Computed values

Calculations on W4Mo3 (C2/m) with PBE (remark: doubtful: it includes the strain energy of another functional's geometry) yield an E_f of 0.0 eV/atom.
Calculations on silica (SiO2) (P1, #1) ((001) in-plane biaxial strain of -1%) with LDA (remark: doubtful) yield a directional harmonic mean hole mass ⟨1/mh*⟩⁻¹ of 5.012 m0.
Calculations on a sheet of BO2N (+1% uniaxial strain in its plane, at right angles to a shortest lattice vector, other dimensions held) with PBEsol yield a lowest zone-centre optic mode frequency (negative when imaginary) of 201.3 cm-1.
Calculations on KV2F7 (Cmmm) with PBE+U yield a net spin moment of 0.0 μ_B/atom.
Calculations on BiSb3Pb4O14 (R-3m, #166) with PW91 yield a conduction-band effective mass of 1.50 m0.
With PBEsol, we obtain for LuInGa2O6 (R3) a cell volume per atom of 11 Å³ per atom.
With PBE, we obtain for YScB2N4 (Cm) an E_f of -0.9 eV/atom.
Calculations on barium telluride (BaTe) (Fm-3m, #225) (lattice parameters set to SrTe values) with PBE yield a mean nearest-neighbour distance of 3.362 Å and a ⟨d⟩ from the Ba site to its 6 NNs of 3.362 Å.
Calculations on BaAuInAs2 (P3m1) (-3% uniaxial strain along [0001]) with rev-vdW-DF2 yield a strain-induced change in total energy of 4.610 meV per atom and a uniaxial stress σ (positive in tension) of -1.748 GPa.
Calculations on Sr2SnTiO6 (P4/mmm, #123) (starting from the P4/mmm structure) with LDA yield a computed band gap of 1.9 eV.
Calculations on LuVS4 (I41/amd, #141) (-2% axial strain in the [110] direction) with rSCAN yield a computed min. direct gap of 0.872 eV.
With GLLB-SC, we obtain for NaAgSc2S4 (C2/m) (at 1 GPa) a computed min. direct gap of 2.797 eV.
Calculations on ordered Sn0.5Si0.5O2 (P-3m1, #164) with MACE-MPA-0 (machine-learned potential) yield a C44 of 3.58 GPa.
With r2SCAN, we obtain for barium titanate (BaTiO3) (I4/m, #87) ((001) in-plane biaxial strain of +2%) (remark: doubtful) a conduction-band effective mass of 3.27 m0. In experiments on unstrained BaTiO3 (P4mm), the electron mass is 6.5 m_e.
With PBEsol, we obtain for Cd7SSe2Te4 (Cm, #8) (remark: doubtful: it includes the strain energy of another functional's geometry) an E_f of -0.4 eV/atom.
With r2SCAN, we obtain for W6PtPd (P4/mmm, #123) a DOS within ~0.2 eV of EF of 0.720 states/eV per atom.
Calculations on bismuth tellurochloride (BiTeCl) (P63mc, #186) ((0001) in-plane biaxial strain of -1%) with PBE+D3(BJ) yield a lowest zone-centre optic mode frequency (negative when imaginary) of 21.83 cm-1.
Calculations on ordered MnPS1.5Se1.5 (R3, #146) ((0001) in-plane biaxial strain of -0.5%) with r2SCAN+rVV10 yield a net spin moment of 0.0 μ_B/atom.
With optB88-vdW, we obtain for YBa2Cu3O7 (Pmmm) (+1% uniaxial strain along [100]) (remark: doubtful) a DOS within ~0.4 eV of EF of 0.301 states/eV per atom.
Calculations on selenium (Se) (P3121, #152) ((0001) in-plane biaxial strain of -1.2%) with revPBE+D3(BJ) yield a cell volume per atom of 23 Å³ per atom. When unstrained Se (P3121) is measured, the volume is 27.26 Å³/atom (diffraction).
Calculations on ordered Cd0.5Hg0.5SnS2 (P3m1, #156) with PW91 (remark: doubtful: it relaxed to a cell whose proportions differ from the given one's by over 8%) yield a cell volume per atom of 29 Å³ per atom.
With RPBE, we obtain for ordered GaP0.75Sb0.25 (Amm2, #38) a computed band gap of 0.0 eV.
With PBE, we obtain for AgIn2 (R3m) (-1.5% uniaxial strain along [11-20]) a computed band gap of 0.0 eV. In the lab, unstrained AgIn2 (C16, I4/mcm) shows a band gap of 0 eV (a metal, no gap).
Calculations on Bi2FeAlO6 (R3) (+2.4% biaxial strain in the (11-20) plane) with revTPSS yield a net spin moment of 0.5 μ_B/atom.
Calculations on Hf3ZrO8 (Amm2) (+2.25% shear strain between [010] and [100]) with GLLB-SC yield a computed band gap of 7.5 eV.
With r2SCAN, we obtain for ZrMoN2 (P-3m1, #164) (remark: doubtful: it includes the strain energy of another functional's geometry) an E_f of -1.0 eV/atom.
Calculations on ordered Si0.5Sn0.5 (Imm2, #44) ((001) in-plane biaxial strain of -1.2%) with HSE06 yield a computed min. direct gap of 0.260 eV.
Calculations on MoWS2Se2 (P-6m2) with LDA yield a computed band gap of 0.8 eV. When MoWS2Se2 (alloy, P63/mmc) is measured, the optical gap is 1.74 eV (nanostructure, UV-Vis absorbance).
With PBE+U, we obtain for iron oxyfluoride (FeOF) (P42/m, #84) a maximum site-projected spin moment of 4.280 Bohr magnetons. In experiments on FeOF (P42/mnm), the ordered moment is 4.8 μB (for Fe, 4.2 K).
Calculations on ordered MoS1.5Se0.5 (P-3m1, #164) with GFN1-xTB (tight binding) (remark: doubtful: it relaxed to a cell whose proportions differ from the given one's by over 8%) yield a cell volume per atom of 19 Å³ per atom.
Calculations on Gd2Mn3Fe12Cu2 (R-3m) with PBE+U yield a net spin moment of 0.2 μ_B/atom.
With r2SCAN, we obtain for zirconium disulfide (ZrS2) (Pca21, #29) an E_f of -1.7 eV/atom. As measured, ZrS2 (P-3m1) has a formation enthalpy of -135.3 kcal/mol (298 K).